Calculated properties

formula  symmetry  case  functional  remark  result  experiment
zinc chloride  #137  ultrathin sheet, 5 monolayers  HSE06@PBE  -  EA 3.40 eV  -
ZnHg₂S₂Se  #1  -  PBE0  doubtful: it includes the strain energy of another functional's geometry  mixing enthalpy with respect to Cm Hg₃S₂Se and Cm Zn₃S₂Se 7.407 meV per atom  -
SnGe2O6  C2  -  DFT (PBEsol)  doubtful  harmonic mean of the directional hole effective masses 5.186 mₑ  -
aluminum phosphate  #4  (001) surface plane, film thickness 13.4 Å  DFT-LDA  -  EA 3.61 eV  -
zinc-blende Si₀.₅Ge₀.₅  #216  (110) surface plane, 9.9 Å thick hydrogen-passivated film  PBE0@PBE  -  calculated Eg (direct) 2.436 eV  -
Mn5Si3-type pentatitanium trisilicide  -  substitutional Ga on the Si site (GaSi), on 1 of 12 sublattice sites  DFT (PBEsol)  -  unit cell dimension a 7.411 Å; cell length c 5.083 Å; ⟨d⟩ from the doped site to its 11 NNs 2.723 Å; volumetric strain based on volume per atom 0.517 %  -
rock-salt ZrC  Fm-3m  -  DFT (PBEsol)  -  electronic density of states near the Fermi level (within about 0.2 eV) 0.153 states/eV per atom; mean Fermi velocity ⟨vF⟩ 5.603 10⁵ m/s  -
GaAl₅P₂Sb₄  #8  neutral Ga interstitial (Gaᵢ), 36-site supercell  DFT (PBEsol)  -  maximum host-atom displacement 0.146 Å  -
ordered SrHf₀.₅Ti₀.₅O₃  #87  substitutional N on the O site (NO) (6-fold site), 16.7% N-doped  DFT (PBEsol)  -  total magnetic moment per cell 1 μB; largest local spin magnetic moment μ_spin 0.479 μB  -
wurtzite cadmium selenide  #186  (101̄0) surface plane, film thickness 11.2 Å  PBEsol+D3(BJ)  -  EA 4.54 eV  CdSe (P63mc): electron affinity = 4.95 eV (approximate value)
Ag₂InSn  #11  (010) surface plane, film thickness 9.8 Å  DFT (PBEsol)  -  vacuum work function 4.22 eV  -
In4AlAsSb4  Cm  Cd substituting for In (site 1 of 4), 1 in 12  r2SCAN meta-GGA  -  energy of substitution 0.64 eV  -
BiSbSe₂Te  #12  -  SevenNet-0+D3(BJ) (machine-learned potential)  -  lowest ω_opt(Γ) (< 0 if imaginary) 30.01 cm⁻¹  -
La2LuScO6  Pm  neutral O vacancy (site 4 of 6), 30-atom cell, from the pure elements  DFT (PBEsol)  -  formation energy 6.23 eV  -
trirutile iron(II) tantalate  -  -  DFT (PBEsol)  -  mean atomic volume 11.4 A^3/atom  volume = 11.52 Å³/atom (diffraction)
Nb2C  P-3m1  (11-20) surface, 6.2 Å film  DFT (PBE)  -  surface energy γ 3.07 J m⁻²  -
TiMoC  #119  -  DFT-LDA  doubtful: it includes the strain energy of another functional's geometry  E_f -0.41 eV atom⁻¹  -
MoSiC2  P3m1  (11-20) surface, 9.3 Å film  DFT-LDA  doubtful: it includes the strain energy of another functional's geometry  surface energy γ 2.29 J m⁻²  -
W₄GaS₈  #216  (001) surface plane, film thickness 14.7 Å  DFT (PBE)  -  calculated electronic band gap 0.00 eV  -
ThCu₂  #191  substitutional Co on the Cu site (CoCu), 16.7% Co-doped  r2SCAN meta-GGA  -  unit cell dimension a 4.263 Å; cell length c 3.623 Å; ⟨d⟩ from the doped site to its 3 NNs 2.477 Å; volumetric strain based on volume per atom -0.860 %  -
potassium monofluorophosphate  #62  -  DFT (PBEsol)  -  E_f -2.48 eV atom⁻¹  -
ordered PbS₀.₅Se₀.₅  #166  (112̄0) surface plane, film thickness 8.6 Å  DFT (PBEsol)  doubtful: it includes the strain energy of another functional's geometry  surface energy γ 0.37 J m⁻²  -
ordered Sn₀.₅Ge₀.₅Se  #26  -  rev-vdW-DF2  -  harmonic mean of the directional hole effective masses 0.389 mₑ  -
GeSSe  -  substitutional As on the Se site (AsSe) in a sheet, on 1 of 12 sublattice sites  revPBE+D3  doubtful  energy of substitution 1.22 eV  -